Simulation summary

At the MACE-MPA-0 (machine-learned potential) level, In3Na5O4 [I4/mmm] shows a G_Hill of 29.78 GPa, an isotropic Young's modulus in the Voigt–Reuss–Hill (VRH) scheme of 71.62 GPa, a Poisson's ratio ν_H in the Hill approximation of 0.202, a polycrystalline longitudinal sound velocity of 4.375 km/s, a transverse wave speed c_T in a polycrystalline solid of 2.672 km/s and a θ_D from elastic constants of 339.3 K.
At the GFN1-xTB (tight binding) level, Ga5AlN6 [Cm] shows a G_Hill of 54.06 GPa and an isotropic Young's modulus in the Voigt–Reuss–Hill (VRH) scheme of 137.0 GPa.
At the PET-OMat-S (machine-learned potential) level, Sc2InGa3N6 [P31m] shows a G_Hill of 62.45 GPa, an isotropic Young's modulus in the Voigt–Reuss–Hill (VRH) scheme of 163.1 GPa, a stiffness matrix element C11 of 230.5 GPa, a stiffness matrix element C12 of 90.82 GPa, a stiffness matrix element C13 of 93.51 GPa and a stiffness matrix element C33 of 245.1 GPa.
At the MACE-MPA-0 (machine-learned potential) level, NaBiZr2O6 [R3] shows a G_Hill of 56.65 GPa, an isotropic Young's modulus in the Voigt–Reuss–Hill (VRH) scheme of 145.2 GPa, a stiffness matrix element C11 of 206.4 GPa, a stiffness matrix element C12 of 88.64 GPa, a stiffness matrix element C13 of 61.36 GPa and a stiffness matrix element C33 of 170.2 GPa.
At the PBE level, rutile TiO2 [P42/mnm] shows a G_Hill of 107.4 GPa, an isotropic Young's modulus in the Voigt–Reuss–Hill (VRH) scheme of 275.4 GPa, a stiffness matrix element C11 of 255.5 GPa, a stiffness matrix element C12 of 175.1 GPa and a stiffness matrix element C13 of 151.9 GPa. When it is measured, the shear modulus is 111.5 GPa (rutile, polycrystal, 298 K), the Young's modulus is 290 GPa (rutile), the C11 is 271.43 GPa (rutile, single crystal, 298 K), the C12 is 176 GPa (rutile, single crystal, 293 K) and the C13 is 149 GPa (rutile, single crystal, 293 K).
According to PET-OMat-S (machine-learned potential), ordered In0.75Ga0.125Al0.125N [P3m1] has a G_Hill of 63.83 GPa, an isotropic Young's modulus in the Voigt–Reuss–Hill (VRH) scheme of 164.9 GPa, a stiffness matrix element C11 of 221.9 GPa, a stiffness matrix element C12 of 98.30 GPa, a stiffness matrix element C13 of 76.63 GPa and a stiffness matrix element C33 of 241.3 GPa.
According to PET-OMAD-S+D3(BJ) (machine-learned potential), ordered Cd0.5Hg0.25Zn0.25S [P3m1] (P3m1 configuration, 30% heteroatomic pairs) has a G_Hill of 17.41 GPa, an isotropic Young's modulus in the Voigt–Reuss–Hill (VRH) scheme of 48.09 GPa, a stiffness matrix element C11 of 88.80 GPa, a stiffness matrix element C12 of 57.01 GPa, a stiffness matrix element C13 of 51.23 GPa and a stiffness matrix element C33 of 112.8 GPa.
At the PET-OMat-S (machine-learned potential) level, HgMnAl4Se8 [F-43m] (remark: not the ground state) shows a G_Hill of 26.61 GPa, an isotropic Young's modulus in the Voigt–Reuss–Hill (VRH) scheme of 70.05 GPa, a stiffness matrix element C11 of 81.64 GPa, a stiffness matrix element C12 of 54.45 GPa, a stiffness matrix element C44 of 41.61 GPa and a Poisson's ratio ν_H in the Hill approximation of 0.316.
At the PET-OMat-S (machine-learned potential) level, WNbAl6 [C2/m] shows a G_Hill of 87.15 GPa and an isotropic Young's modulus in the Voigt–Reuss–Hill (VRH) scheme of 214.7 GPa.
According to LDA, chalcopyrite ZnSnAs2 has a G_Hill of 32.46 GPa, an isotropic Young's modulus in the Voigt–Reuss–Hill (VRH) scheme of 83.23 GPa, a stiffness matrix element C11 of 91.44 GPa, a stiffness matrix element C12 of 50.05 GPa, a stiffness matrix element C13 of 48.96 GPa and a stiffness matrix element C33 of 94.14 GPa. In experiments on ZnSnAs2 (I-42d), the Young's modulus is 98 GPa.
At the PBEsol level, InScN2 [Cm] shows a G_Hill of 41.17 GPa and an isotropic Young's modulus in the Voigt–Reuss–Hill (VRH) scheme of 112.2 GPa.
At the PET-OMat-S (machine-learned potential) level, rock-salt ZnSe shows a G_Hill of 32.72 GPa, an isotropic Young's modulus in the Voigt–Reuss–Hill (VRH) scheme of 86.10 GPa, a stiffness matrix element C11 of 125.2 GPa, a stiffness matrix element C12 of 54.34 GPa, a stiffness matrix element C44 of 31.03 GPa and a Poisson's ratio ν_H in the Hill approximation of 0.316. Experiment gives ZnSe (F-43m) a shear modulus of 29.1 GPa and a Young's modulus of 71 GPa (Kodak Irtran 4). Experiment gives ZnSe (zinc blende, F-43m) a Poisson's ratio of 0.28.
At the PET-MAD-S 1.6 (machine-learned potential) level, CdZn2SeTe2 [P3m1] shows a G_Hill of 19.75 GPa, an isotropic Young's modulus in the Voigt–Reuss–Hill (VRH) scheme of 51.75 GPa, a stiffness matrix element C11 of 72.87 GPa, a stiffness matrix element C12 of 28.79 GPa, a stiffness matrix element C13 of 29.61 GPa and a stiffness matrix element C33 of 87.89 GPa.
According to MACE-MPA-0 (machine-learned potential), B1 LaAs has a G_Hill of 42.79 GPa, an isotropic Young's modulus in the Voigt–Reuss–Hill (VRH) scheme of 104.4 GPa, a stiffness matrix element C11 of 145.5 GPa, a stiffness matrix element C12 of 20.31 GPa and a stiffness matrix element C44 of 33.03 GPa.
At the PBEsol level, In3P2Sb [I-4m2] (remark: doubtful) shows a G_Hill of 23.70 GPa, an isotropic Young's modulus in the Voigt–Reuss–Hill (VRH) scheme of 62.47 GPa, a stiffness matrix element C11 of 88.82 GPa, a stiffness matrix element C12 of 38.30 GPa, a stiffness matrix element C13 of 45.37 GPa and a stiffness matrix element C33 of 79.88 GPa.
At the PET-OMat-S (machine-learned potential) level, BeCd2ZnSe4 [Pmm2] shows a G_Hill of 22.67 GPa and an isotropic Young's modulus in the Voigt–Reuss–Hill (VRH) scheme of 59.42 GPa.
At the MACE-MPA-0 (machine-learned potential) level, ScGa2AlO6 [Cm] shows a G_Hill of 72.24 GPa, an isotropic Young's modulus in the Voigt–Reuss–Hill (VRH) scheme of 187.1 GPa, a Poisson's ratio ν_H in the Hill approximation of 0.295, a polycrystalline longitudinal sound velocity of 7.408 km/s, a transverse wave speed c_T in a polycrystalline solid of 3.995 km/s and a θ_D from elastic constants of 592.1 K.
According to PBEsol, cubic HfO2 has a G_Hill of 120.6 GPa, an isotropic Young's modulus in the Voigt–Reuss–Hill (VRH) scheme of 315.3 GPa and a ΔE (vs. P21/c phase) of 69.45 meV atom⁻¹. Measurements on HfO2 (P21/c) find a shear modulus of 109.2 GPa (powder, sonic resonance at room temperature) and a Young's modulus of 283.6 GPa (powder, sonic resonance at room temperature).
According to MACE-MPA-0 (machine-learned potential), NaC [I41/acd] has a G_Hill of 14.17 GPa, an isotropic Young's modulus in the Voigt–Reuss–Hill (VRH) scheme of 38.89 GPa, a stiffness matrix element C11 of 62.97 GPa, a stiffness matrix element C12 of 46.93 GPa, a stiffness matrix element C13 of 37.90 GPa and a stiffness matrix element C33 of 86.34 GPa.
At the MACE-MPA-0+D3(BJ) (machine-learned potential) level, ordered GaTe0.25Se0.25S0.5 [P3m1] shows a G_Hill of 19.83 GPa, an isotropic Young's modulus in the Voigt–Reuss–Hill (VRH) scheme of 49.58 GPa, a stiffness matrix element C11 of 73.40 GPa, a stiffness matrix element C12 of 22.34 GPa, a stiffness matrix element C13 of 13.77 GPa and a stiffness matrix element C33 of 55.81 GPa.
According to PBE, B20 RuSi has a G_Hill of 108.8 GPa, an isotropic Young's modulus in the Voigt–Reuss–Hill (VRH) scheme of 279.5 GPa, a stiffness matrix element C11 of 319.1 GPa, a stiffness matrix element C12 of 164.5 GPa and a stiffness matrix element C44 of 136.8 GPa.
At the PBEsol level, CdHg4ZnS6 [Cm] shows a G_Hill of 17.75 GPa, an isotropic Young's modulus in the Voigt–Reuss–Hill (VRH) scheme of 48.66 GPa, a Poisson's ratio ν_H in the Hill approximation of 0.370, a polycrystalline longitudinal sound velocity of 3.579 km/s, a transverse wave speed c_T in a polycrystalline solid of 1.623 km/s and a θ_D from elastic constants of 188.7 K.
At the CHGNet 0.3.0 (machine-learned potential) level, Ga4As3N [P-43m] shows a G_Hill of 10.15 GPa, an isotropic Young's modulus in the Voigt–Reuss–Hill (VRH) scheme of 28.14 GPa, a stiffness matrix element C11 of 49.40 GPa, a stiffness matrix element C12 of 37.49 GPa, a stiffness matrix element C44 of 14.50 GPa and a Poisson's ratio ν_H in the Hill approximation of 0.387.
According to MACE-MPA-0 (machine-learned potential), LiGaC [P6_3/mmc] has a G_Hill of 21.40 GPa, an isotropic Young's modulus in the Voigt–Reuss–Hill (VRH) scheme of 58.70 GPa, a stiffness matrix element C11 of 216.8 GPa, a stiffness matrix element C12 of 186.7 GPa, a stiffness matrix element C13 of 7.74 GPa and a stiffness matrix element C33 of 65.19 GPa.
According to GFN1-xTB (tight binding), Cu has a G_Hill of 18.56 GPa, an isotropic Young's modulus in the Voigt–Reuss–Hill (VRH) scheme of 51.28 GPa, a stiffness matrix element C11 of 87.60 GPa, a stiffness matrix element C12 of 64.34 GPa, a stiffness matrix element C44 of 25.39 GPa and a Poisson's ratio ν_H in the Hill approximation of 0.382. In the lab, it shows a shear modulus of 48 GPa (bulk), a Young's modulus of 124 GPa (bulk), a C11 of 170 GPa (single crystal, 300 K, ultrasonic pulse-echo), a C12 of 121.4 GPa (cubic, single crystal, 298 K), a C44 of 75.8 GPa (fcc, single crystal, listed beside 0 K calculations) and a Poisson's ratio of 0.35 (annealed).
At the MACE-MPA-0 (machine-learned potential) level, PtIr2NiSi4 [Pm] shows a G_Hill of 87.61 GPa, an isotropic Young's modulus in the Voigt–Reuss–Hill (VRH) scheme of 226.9 GPa, a Poisson's ratio ν_H in the Hill approximation of 0.295, a polycrystalline longitudinal sound velocity of 5.241 km/s, a transverse wave speed c_T in a polycrystalline solid of 2.825 km/s and a θ_D from elastic constants of 387.8 K.
At the PBE+D3(BJ) level, TiSnS4 [P-3m1] shows a G_Hill of 26.10 GPa, an isotropic Young's modulus in the Voigt–Reuss–Hill (VRH) scheme of 64.29 GPa, a stiffness matrix element C11 of 138.9 GPa, a stiffness matrix element C12 of 32.05 GPa and a stiffness matrix element C13 of 12.48 GPa.
According to GFN1-xTB (tight binding), Al5P3As2 [I-4m2] has a G_Hill of 33.71 GPa, an isotropic Young's modulus in the Voigt–Reuss–Hill (VRH) scheme of 86.93 GPa, a stiffness matrix element C11 of 121.8 GPa, a stiffness matrix element C12 of 30.02 GPa, a stiffness matrix element C13 of 54.34 GPa and a stiffness matrix element C33 of 98.41 GPa.
According to PBE, ordered Si0.75Sn0.25 [P-4m2] has a G_Hill of 46.97 GPa, an isotropic Young's modulus in the Voigt–Reuss–Hill (VRH) scheme of 115.2 GPa, a stiffness matrix element C11 of 140.0 GPa, a stiffness matrix element C12 of 23.53 GPa and a stiffness matrix element C13 of 46.37 GPa.
According to PBEsol, CsHgF3 [Pm-3m] (in the CsPbF3 lattice) has a G_Hill of 11.90 GPa, an isotropic Young's modulus in the Voigt–Reuss–Hill (VRH) scheme of 30.71 GPa, a stiffness matrix element C11 of 39.76 GPa, a stiffness matrix element C12 of 16.68 GPa and a stiffness matrix element C44 of 12.15 GPa.
At the PET-OMat-S (machine-learned potential) level, TiGe [F-43m] (in the SnGe lattice) shows a G_Hill of 0.32 GPa, an isotropic Young's modulus in the Voigt–Reuss–Hill (VRH) scheme of 0.940 GPa, a stiffness matrix element C11 of 25.26 GPa, a stiffness matrix element C12 of 24.88 GPa, a stiffness matrix element C44 of 0.44 GPa and a Poisson's ratio ν_H in the Hill approximation of 0.494.
At the LAK level, zinc-blende BP [F-43m] shows a G_Hill of 181.9 GPa, an isotropic Young's modulus in the Voigt–Reuss–Hill (VRH) scheme of 400.9 GPa, a stiffness matrix element C11 of 370.7 GPa, a stiffness matrix element C12 of 66.52 GPa and a stiffness matrix element C44 of 204.9 GPa. Experimentally, it has a shear modulus of 136 GPa, a Young's modulus of 324 GPa, a C11 of 315 GPa (293 K), a C12 of 100 GPa (293 K) and a C44 of 160 GPa (293 K).